LiTaIr2 in Fm-3m, (221) surface by r2SCAN → γ_surf 2.8 J m-2
LiCo3GeO8 in R-3m by r2SCAN (remark: the magnetic order is undecided) → net magnetization 0.2 μB/atom
triclinic Mn₃HfSe₈O₂₄ in P-1 by HSE06 → calculated bandgap energy 3.2 eV
fcc quicksilver, treated as non-magnetic by r2SCAN → volume 28 Å^3/atom [experimental value: Hg (P21/c): volume = 45.13 Å³/atom (diffraction)]
rhombohedral RhAl₃O₆ in R3 by HSE06 → calculated bandgap energy 4.4 eV
orthorhombic Co₉Ge₂Si in Immm by r2SCAN → largest atomic magnetic moment 1.99 μB, μ_0M_s 1.19 T, magnitude of the spin polarisation P at the Fermi energy 29 %, lowest energy among non-FM spin configurations, referenced to FM 121 meV per magnetic atom
MnSc2Se2S2 in Cm by r2SCAN → volume 22 Å^3/atom
triclinic Nb₄O₁₁ in P1 by HSE06 → calculated minimum direct energy gap 3.72 eV, calculated band gap with SOC 3.55 eV